Formula	Symmetry	System	Theory	Remark	top zone-centre optical mode [cm⁻¹]	lab value
MgHgO₂	R3̄m	-	r²SCAN	without LO-TO splitting	679	-
Cu₃Co₄Ge₂	P3̄m1	-	r²SCAN	without LO-TO splitting	268	-
tungsten triselenide (WSe₃)	Im3̄	-3% (001) biaxial strain, out-of-plane dimension fixed	r²SCAN	without LO-TO splitting	296	-
scandium(III) selenide (Sc₂Se₃)	C2/m	-	r²SCAN	without LO-TO splitting	301	-
Sc₄GaC₂Sb	P6̄m2	-	PBEsol	without LO-TO splitting	548	-
CdMgZnSSe2	Cc	+1.5% uniaxial strain along [010], other dimensions held	PBEsol	without LO-TO splitting	327	-
NbWMo₂Si₈	Pmmm	-	PET-OMat-S (machine-learned potential)	without LO-TO splitting	424	-
Ta₃MoSi₂	Cmmm	-	HSE06	without LO-TO splitting	361	-
mercury telluride (HgTe)	F4̄3m	+2% axial strain along [111] at fixed cross-section	PET-OMAD-S+D3(BJ) (machine-learned potential)	without LO-TO splitting	115	HgTe (zinc blende, F-43m): highest zone-centre phonon 116 cm⁻¹ (film, 1.5 K, resonant Raman scattering)
Ag₄Zn₂Si₂Se₃S₅	P1	uniaxially strained by +4.5% along [100]	PBEsol	without LO-TO splitting	489	-
Zr₃PdAl₃Si₂	P6̄2m	-	PBEsol	without LO-TO splitting	358	-
Ga₂Sc₃N₅	C2/m	-	LC-ωPBE	without LO-TO splitting	741	-
BaLaNO	R3m	+1.5% (101̄0) biaxial strain	PBEsol	without LO-TO splitting	443	-
BiHBr₂	P6₃/mmc	lattice parameters set to YHBr₂ values	HSE06+D3	without LO-TO splitting	790	-
Ga₅NP₄	R3m	-	PBEsol	without LO-TO splitting	575	-
Sr₂HfTe₄	Pbam	-	r²SCAN	without LO-TO splitting	165	-